Simulation summary

Formula & Space group & Case & Functional & Remark & Result & experimental value \\
\hline
SrLi6Zn4 & No. 187 & - & DFT (r2SCAN) & - & bulk modulus B 27 GPa & - \\
Mn2CoInN & No. 123 & (001)-plane biaxial strain: -1% & hybrid DFT (HSE06) & - & net magnetic moment μ 1.5 μB per atom & - \\
V2Ti2S5Se3 & No. 6 & at the lattice parameters of V2Sn2S5Se3 & HSE06+D3(BJ) & - & net magnetic moment μ 0.2 μB per atom & - \\
Mg2In4AlZnSn4 & No. 23 & - & r2SCAN+D3(BJ)+SOC & doubtful & average DOS within approximately ±0.4 eV of the Fermi level 0.337 states/eV per atom & - \\
Zr6HgZn & Pm-3 & - & PET-OMat-S (machine-learned potential) & - & Hill-averaged shear modulus G_H 55.01 GPa; VRH-averaged elastic modulus E 139.1 GPa; elastic stiffness constant C11 222.9 GPa; elastic stiffness constant C12 36.00 GPa; elastic stiffness constant C44 38.01 GPa; polycrystalline Poisson's ratio ν (Hill average) 0.264 & - \\
Mn3Si & Fm-3m & -1% uniaxial strain along [111] & r2SCAN+SOC & - & net magnetic moment μ 0.7 μB per atom & - \\
TiMo3S6Te2 & P3m1 & on the lattice of ZrMo3S6Te2 & HSE06+D3(BJ) & - & theoretical band gap 0.0 eV & - \\
BaS & No. 194 & - & hybrid DFT (HSE06) & - & theoretical E_g (direct) 3.160 eV & BaS (phase not stated): smallest direct gap 3.94 eV (2 K, at X) \\
C6H4ClNO & No. 4 & at 0.5 GPa & r2SCAN+D3(BJ) & - & volume per atom 11 A^3/atom & - \\
TaNi & No. 221 & - & MACE-MPA-0 (machine-learned potential) & - & volume per atom 14 A^3/atom & - \\
SiC & No. 115 & (001)-plane biaxial strain: -0.5% & DFT (PBEsol) & - & average DOS within approximately ±0.2 eV of the Fermi level 0.232 states/eV per atom & - \\
Mg2AgAuO4 & No. 65 & - & DFT (r2SCAN) & - & unit-cell parameter a 5.613 Å; b-axis lattice constant 11.23 Å; lattice constant c 2.998 Å; crystal density 7.335 g/cc; mean NN distance 2.039 Å & - \\
FeMnNi3 & No. 44 & - & PBEsol+DMFT & - & largest lasting magnetic moment of any d shell in the paramagnetic regime 3.006 μB; max. instantaneous d moment 3.305 μB & - \\
Li2MoO4 & No. 227 & - & DFT (r2SCAN) & - & volume per atom 11 A^3/atom & Li2MoO4 (R-3): volume 13.49 Å³/atom (150 K, diffraction) \\
Cu3O2 & R-3m & - & DFT (PBEsol) & - & unit-cell parameter a 5.818 Å; lattice constant c 6.302 Å; crystal density 6.003 g/cc; mean NN distance 1.809 Å & - \\
CsBr3 & No. 166 & - & r2SCAN0 & - & volume per atom 59 A^3/atom & - \\